Calculated properties

N (Immm, #71), pressurized to 4.5 GPa
functional: vdW-DF-cx
volume: 14.4 Å³/atom

SrSO (Imm2, #44)
functional: DFT-PBEsol
volume: 20.4 Å³/atom

MgNi₂Al (Fm3̄m, #225)
functional: DFT-PBEsol
volume: 12.5 Å³/atom

BeZn2Se2Te (P3m1)
functional: MACE-MPA-0 (machine-learned potential)
volume: 23.5 Å³/atom

Bi4Ti3O12 (I4/mmm), at 7.5 GPa
functional: DFT-r2SCAN
volume: 12.0 Å³/atom
lab value: Bi4Ti3O12 (Fmmm) at ambient pressure: volume = 12.97 Å³/atom (diffraction)

Co₃AgAl₄ (P4/mmm, #123), pressurized to 1.5 GPa
functional: AM05
volume: 12.3 Å³/atom

LaNiO3 (R-3c)
functional: DFT-r2SCAN
volume: 11.1 Å³/atom
lab value: volume = 11.25 Å³/atom (diffraction)

C₅FeO₅ (C2/c, #15), -2% (001) biaxial strain
functional: r2SCAN+D3(BJ)
volume: 14.7 Å³/atom
lab value: unstrained C5FeO5 (C2/c): volume = 16.01 Å³/atom (diffraction)

Ti₅VFe₆ (Immm, #71)
functional: DFT-PBEsol
volume: 12.2 Å³/atom

FeAu8 (I4/mmm)
functional: SevenNet-0 (machine-learned potential)
volume: 17.6 Å³/atom

In₄GaAs₃Bi₂ (Imm2, #44)
functional: DFT-PBEsol
volume: 24.8 Å³/atom

MoZn12 (Im-3)
functional: DFT-r2SCAN
volume: 15.1 Å³/atom

LuNi₂ Laves phase
functional: DFT-PBEsol
volume: 14.1 Å³/atom
lab value: volume = 14.81 Å³/atom (diffraction)

AlB2-type WB₂
functional: MACE-MPA-0 (machine-learned potential)
volume: 8.8 Å³/atom
lab value: volume = 8.03 Å³/atom (diffraction)

MnPd₆In (Cmcm, #63)
functional: DFT-PBEsol
volume: 15.0 Å³/atom

Mn5CoSn6 (Immm)
functional: HSE12s
remark: doubtful
volume: 23.0 Å³/atom

Ta11W (Cmmm), +1.5% biaxial strain in the (001) plane
functional: DFT-PBEsol
volume: 17.7 Å³/atom

La4InGa3O12 (P-1)
functional: MACE-MPA-0 (machine-learned potential)
volume: 12.8 Å³/atom

Hf3ZrO8 (Amm2), +3% biaxial strain in the (001) plane
functional: PET-MAD-S 1.6 (machine-learned potential)
volume: 11.7 Å³/atom

CaP₄ (P2₁/c, #14)
functional: PET-OMAD-S+D3(BJ) (machine-learned potential)
volume: 21.5 Å³/atom

Cr₂RhCu (P4/mmm, #123)
functional: DFT-r2SCAN
volume: 13.3 Å³/atom

IrCo₃Si₈ (Cmmm, #65)
functional: SevenNet-0 (machine-learned potential)
volume: 13.6 Å³/atom

Ti3Cu4 (I4/mmm)
functional: DFT-PBEsol
volume: 13.5 Å³/atom
lab value: volume = 13.86 Å³/atom (diffraction)

Pd₂Rh₂Cu (Cmcm, #63)
functional: SevenNet-0 (machine-learned potential)
volume: 14.3 Å³/atom